DFT results

[WC] indium gallium aluminum nitride (In2GaAlN4) (Pm), +1% biaxial strain parallel to (010): calculated band gap = 0.69 eV
[rVV10] tin germanide (Sn3Ge2) (R-3m): volume = 25.9 Å³ per atom
[r2SCAN] B2 YZn: elastic constant C44 = 50.37 GPa, Poisson's ratio (Hill average) = 0.253, longitudinal speed of sound in a polycrystal = 4.561 km/s, transverse speed of sound in a polycrystal = 2.622 km/s, elastic Debye temperature = 306.7 K [observed: C44 47.3 GPa (single crystal, single-crystal measurement), Debye temperature 307 K (from the elastic constants, on a single crystal)]
[HSE06@PBE] LiGaO2 (Pna21): calculated band gap = 4.84 eV [observed: band gap 5.6 eV (powder, optical band gap)]
[LDA+SOC] intermetallic Nb3Ru2Al7 (Fmmm), -0.5% biaxial strain parallel to (100): density of states within about 0.4 eV of the Fermi level = 0.705 states/eV per atom
[PBE0@PBE] alpha-quartz SiO2 (P3221): calculated smallest direct gap = 8.615 eV [observed: SiO2 (P42/mnm): optical gap 8.75 eV (single crystal, 290 K, optical absorption threshold)]
[r2SCAN] tin sulfide (SnS2) (Fd-3m): volume = 23.7 Å³ per atom
[LDA] Ti4SeS7, sheet, +1.5% uniaxial strain along a shortest lattice vector, other dimensions held: work function = 5.79 eV
[optB88-vdW] Fe6PtNi (P4/mmm), +2% biaxial strain in the (001) plane, other dimensions held: net magnetic moment = 2.15 μB per atom
[SevenNet-l3i5 (machine-learned potential)] cadmium fluoride (CdF2) (P42/mnm): volume = 16.1 Å³ per atom [observed: CdF2 (Fm-3m): volume 13.03 Å³/atom (diffraction)]
[Buckingham (force field)] rutile TiO2 (P42/mnm), -2% [100] uniaxial strain: volume = 10.1 Å³ per atom [observed: unstrained TiO2 (P42/mnm): volume 10.38 Å³/atom (diffraction)]
[PBE] indium gallium aluminum antimonide (In2GaAlSb4) (P3m1), -3.6% biaxial strain parallel to (11-20): lattice constant a = 4.443 Å, lattice constant c = 14.42 Å, density = 5.311 g/cm³, mean distance to the nearest neighbour = 2.705 Å, shortest distance from Al to its first shell of neighbours = 2.651 Å, longest distance from Al to its first shell of neighbours = 2.734 Å
[PBEsol] Sr2HfZrO6 (P4/mmm): lattice constant a = 4.118 Å, lattice constant c = 8.237 Å, density = 6.432 g/cm³, mean distance to the nearest neighbour = 2.226 Å
[PBE] Mn4O3S3 (R32), +3% biaxial strain parallel to (0001): volume = 13.7 Å³ per atom
[LDA] zinc mercury telluride (ZnHgTe2) (R3m), -2% biaxial strain parallel to (0001) (remark: doubtful: the gap is so narrow that the bands may be crossed or inverted): calculated smallest direct gap = 0.101 eV
[PBE+U] Na2NiInF7 (Imma): net magnetic moment = 0.00 μB per atom [observed: saturation moment per atom 0.00245 μB (spontaneous moment, extrapolated to 0 K, magnetisation)]